A neutral Se vacancy (VSe) (site 6 of 6) in TiZrHfSe₆ [No. 156] (36-atom host supercell) was studied in LDA (remark: doubtful: the average over energy may be far from the value at the Fermi level itself, and can even change the other way), where its DOS within ~0.4 eV of EF equals 0.335 states/eV per atom. A neutral Te vacancy (VTe) (site 1 of 2) in Te₂Se₇ [No. 1] (Te-rich limit, 36-atom supercell) was studied in PBE+D3(BJ) (remark: doubtful: it includes the strain energy of another functional's geometry), where its ΔEf equals 1.28 eV. Within r2SCAN, the (110) surface of rock-salt BaS [Fm-3m] (9.1 Å film) is found to have a VBM depth below vacuum of 4.06 eV. Measurements on BaS (cubic, Fm-3m) find an ionisation energy of 4.9 eV (298 K, photoelectric threshold). Lu substituting for Zr (site 2 of 2) in HfZr3O8 [Amm2] (1 in 6) was studied in PBE, where its total spin moment ms of the cell equals 0.941 Bohr magnetons and its largest atomic spin magnetic moment equals 0.069 Bohr magnetons. Within PBE, a (112̄0)-oriented WSiC₂ surface [No. 160] (7.8 Å thick film) is found to have a WF of 4.60 eV. Within PET-MAD-S 1.6 (machine-learned potential), Cu₄WTi₃ [No. 107] is found to have a G_Hill of 54.63 GPa, a Hill-averaged Young's modulus of 146.3 GPa, a max. Γ phonon freq. (computed cell) of 295.7 cm-1 and a mixing enthalpy with respect to P4/nmm TiCu and P4/nmm WCu of -0.030 meV per atom. Ti₄BNS₂ [No. 164] was studied in PBEsol, where its DOS within ~0.4 eV of EF equals 0.298 states/eV per atom. a (112̄0)-oriented ordered In₀.₅Al₀.₅P surface [No. 156] (4.0 Å thick film) was studied in HSE06, where its calculated smallest direct gap equals 2.953 eV. In the lab, In0.5Al0.5P (alloy, F-43m) shows a smallest direct gap of 2.69 eV (film, 5 K). Within revTPSS, a (110)-oriented cubic indium(III) nitride surface (14.1 Å thick film) is found to have a VBM depth below vacuum of 5.15 eV. Within LDA, a (112̄0)-oriented MgGaInO₄ surface [No. 160] (6.6 Å thick film) is found to have an average distance from each atom to its closest neighbor of 1.930 Å, a distance between the top and bottom atomic planes of the slab of 5.219 Å and a minimum distance between any two atoms of 1.836 Å. Within LDA, a (112̄0)-oriented lanthanum yttriate surface [No. 164] (5.6 Å thick film) is found to have an average distance from each atom to its closest neighbor of 2.211 Å, a distance between the top and bottom atomic planes of the slab of 4.029 Å and a minimum distance between any two atoms of 2.067 Å. The (110) surface of Sr2InPO6 [Fm-3m] (10.9 Å film) was studied in PBEsol, where its average distance from each atom to its closest neighbor equals 1.935 Å, its distance between the top and bottom atomic planes of the slab equals 10.42 Å and its minimum distance between any two atoms equals 1.567 Å.